DFT results

r²SCAN+rVV10 run on GaAlP2 (P-4m2) finished: mean atomic volume = 20.3 Å3/atom
PBEsol run on diphosphorus pentoxide (Fdd2, No. 43) finished: mean atomic volume = 12.9 Å3/atom; vs observed: volume = 12.45 Å³/atom (diffraction)
PET-MAD-S 1.6 (machine-learned potential) run on F6InY (P4/mmm, No. 123) finished: mean atomic volume = 19.1 Å3/atom
PBE run on Al2GaInN4 (Cm, No. 8), -1.6% biaxial strain in the (001) plane finished: mean atomic volume = 11.9 Å3/atom
PBEsol run on epsilon-Bi2O3 (Pccn), +1% biaxial strain in the (100) plane finished: mean atomic volume = 17.6 Å3/atom; vs observed: unstrained Bi2O3 (Pccn): volume = 17.62 Å³/atom (293 K, diffraction)
SevenNet-l3i5 (machine-learned potential) run on Ti2PtNiSi2 (Pmn21), -1.5% biaxial strain in the (010) plane finished: mean atomic volume = 14.0 Å3/atom
PET-OMAD-S (machine-learned potential) run on beta-beryllium finished: mean atomic volume = 7.8 Å3/atom; vs observed: Be (P63/mmc): volume = 8.11 Å³/atom (diffraction)
PBEsol run on Al2Ga3P6Sc (P3m1, No. 156) finished: mean atomic volume = 21.1 Å3/atom
PBE run on manganese orthotellurate (R-3, No. 148) (remark: not the ground state) finished: mean atomic volume = 12.5 Å3/atom; vs observed: volume = 12.11 Å³/atom (293 K, diffraction)
PBEsol run on AlGa4InSb6 (P3m1, No. 156) finished: mean atomic volume = 29.7 Å3/atom
PBE+D3(BJ) run on GaInS2 (P-6m2, No. 187) finished: mean atomic volume = 23.9 Å3/atom
PBEsol run on hafnium silicate (P-6m2, No. 187) finished: mean atomic volume = 23.0 Å3/atom; vs observed: HfSiO4 (I41/amd): volume = 10.73 Å³/atom (diffraction)
SevenNet-l3i5 (machine-learned potential) run on O3ScY (R3c, No. 161) finished: mean atomic volume = 13.2 Å3/atom
SevenNet-0 (machine-learned potential) run on Pd4Se (P-42_1c, No. 114) finished: mean atomic volume = 16.3 Å3/atom
Stillinger-Weber (force field) run on CdS6Zn5 (P3m1, No. 156) finished: mean atomic volume = 20.6 Å3/atom
PET-OMAD-S (machine-learned potential) run on Br3Cl3Cs2Ge2 (Cm, No. 8) finished: mean atomic volume = 31.8 Å3/atom
MACE-MPA-0 (machine-learned potential) run on AlGdHg (P6_3/mmc, No. 194) finished: mean atomic volume = 23.1 Å3/atom
PBE run on BaO2Sr (P4/mmm, No. 123), at 12 GPa finished: mean atomic volume = 18.0 Å3/atom
PBE run on Au4CeSi2 (Cmmm, No. 65), -3% biaxial strain in the (100) plane finished: mean atomic volume = 18.5 Å3/atom
rigid-ion Morse (force field) run on monoclinic zirconium dioxide, +1.2% uniaxial strain along [100] finished: mean atomic volume = 11.9 Å3/atom; vs observed: unstrained ZrO2 (P21/c): volume = 11.72 Å³/atom (diffraction)
MACE-MPA-0 (machine-learned potential) run on AgCuNi4Sn2 (R-3m, No. 166), +0.75% biaxial strain in the (10-10) plane finished: mean atomic volume = 14.1 Å3/atom
PBE run on Ge2Nb3Si2Zr (Pmm2, No. 25), at 12 GPa finished: mean atomic volume = 15.8 Å3/atom
PBEsol run on Mg3PAs (Cmme), -2% biaxial strain in the (100) plane finished: mean atomic volume = 22.2 Å3/atom
PBE run on LaNaO6Zr2 (I-42m, No. 121), -1% biaxial strain in the (001) plane finished: mean atomic volume = 13.5 Å3/atom
PBE+U run on Gd3RuO7 (Cmcm) finished: mean atomic volume = 13.4 Å3/atom; vs observed: volume = 13.11 Å³/atom (diffraction)
PBE+D3(BJ) run on Mo3ReS8 (Pmm2, No. 25), -2% biaxial strain in the (010) plane finished: mean atomic volume = 16.6 Å3/atom
PET-OMat-S (machine-learned potential) run on Ge7Pb (P3m1, No. 156) finished: mean atomic volume = 26.2 Å3/atom
RPBE run on alpha-germanium telluride, -1.2% uniaxial strain along [0001] finished: mean atomic volume = 29.1 Å3/atom; vs observed: unstrained GeTe (Fm-3m): volume = 27.27 Å³/atom (diffraction)
MACE-MPA-0 (machine-learned potential) run on CrN (I4/mmm) finished: mean atomic volume = 8.7 Å3/atom; vs observed: CrN (Fm-3m): volume = 8.92 Å³/atom (diffraction)
PBEsol run on C5Ta6 (C2/m, No. 12) finished: mean atomic volume = 11.8 Å3/atom
r²SCAN+rVV10 run on PtSeTe (P3m1, No. 156), at 1.5 GPa finished: mean atomic volume = 22.0 Å3/atom
PET-OMAD-S+D3(BJ) (machine-learned potential) run on antimony sulfobromide (Pnma, No. 62), -2% biaxial strain in the (010) plane finished: mean atomic volume = 23.4 Å3/atom; vs observed: unstrained SbSBr (Pnma): volume = 26.75 Å³/atom (diffraction)